First-principles data

| Compound | Symmetry | Case | Theory | Result | expt. |
|---|---|---|---|---|---|
| hexagonal Th7Rh3 | P63mc | - | PET-OMat (a learned potential that was trained on PBE), at its own relaxed structure and not DFT's | energy of formation -0.6 eV/atom | formation enthalpy -757.3 kJ/mol (hexagonal, 298 K) |
| antifluorite K2Se | Fm-3m | - | DFT (PBEsol) | volume 37 Å³/atom | volume 37.69 Å³/atom (diffraction) |
| HfB2O5 | P21/c | - | r²SCAN+D4 | energy of formation -3.1 eV/atom | - |
| zinc-blende InSb | F-43m | on the r2SCAN+rVV10 structure | G₀W₀@r²SCAN | calculated least direct gap 0.32 eV | band gap 0.17 eV (ZnS type, 298 K) |